Computed values

1. WSSe, two-dimensional crystal: HSE06@PBE computed VBM–CBM gap 2.37 eV
2. ZrSnS3Te [P1], 1 + 1 superlattice: GLLB-SC electron band mass 0.65 m_0
3. SnSSe, sheet: PBEsol+D3(BJ)+SOC (remark: doubtful) electron affinity 5.42 eV
4. InS, sheet, two layers, turned 180°, S over a hollow: PBE0@PBE ionization energy 6.86 eV
5. TaInSe2 [P-6m2]: revPBE DOS near EF (about ±0.4 eV) 0.465 states/eV per atom
6. MoWS3Se [P3m1], 1 + 1 superlattice: PBE+D3(BJ) (remark: doubtful) ⟨ε∞⟩ 12.72, zero-frequency electronic refractive index (directional average) 3.567
7. CdZnSSe [P3m1]: PBE0@PBE computed VBM–CBM gap 2.91 eV; vs experimental value: Cd0.5Zn0.5S0.5Se0.5 (wurtzite, P63mc): band gap = 2.43 eV (film, 300 K, optical transmission)
8. orthorhombic ordered AlAs0.5P0.5 [Pmmm, orthorhombic], 3/3 superlattice: GFN1-xTB (tight binding) average volume per atom 16.8 Å^3/atom
9. trigonal ordered Mg0.25Cd0.25Zn0.5Te [P3m1, trigonal], 1/1 superlattice: MS2 (remark: doubtful: it includes the strain energy of another functional's geometry) ΔHf -0.51 eV/atom
10. hexagonal CsMgBr3 (caesium magnesium bromide) [P6_3/mmc, hexagonal]: HSE06@PBE computed VBM–CBM gap 5.40 eV
11. tetragonal In2NSb [P-4m2, tetragonal]: PBEsol cell length a 3.895 Å, c 6.237 Å, density 6.414 g/cm^3, nearest-neighbor distance averaged over all atoms 2.376 Å, mean interatomic distance between antimony and its 4 nearest neighbouring atoms 2.815 Å
12. orthorhombic ordered In0.5Al0.5As [Pmc2_1, orthorhombic]: PBEsol electron band mass 0.06 m_0